First-principles data

With r2SCAN+rVV10, we obtain for Na2TeO3 (space group P21/c) a cell volume per atom of 14 Å^3/atom. Experimentally, it has a volume of 14.67 Å³/atom (diffraction).

Calculations on F4KLu (space group Cmcm) with DFT (r2SCAN) yield a cell volume per atom of 19 Å^3/atom.

Calculations on CaGaSn (space group P-6m2) with DFT (r2SCAN) yield a cell volume per atom of 26 Å^3/atom.

Calculations on Al2Ra3Si2 (space group Immm) with DFT (r2SCAN) yield a cell volume per atom of 34 Å^3/atom.

Calculations on B2SnZr2 (space group R-3m) with DFT (r2SCAN) yield a cell volume per atom of 15 Å^3/atom.

With DFT (r2SCAN), we obtain for Pd3InH (space group Pm-3m) a cell volume per atom of 13 Å^3/atom.

With DFT (r2SCAN), we obtain for GaMo3Sc2Si3 (space group P-1) a cell volume per atom of 16 Å^3/atom.

Calculations on pyrargyrite Ag3S3Sb with DFT (r2SCAN) yield a cell volume per atom of 23 Å^3/atom. In the lab, it shows a volume of 21.94 Å³/atom (diffraction).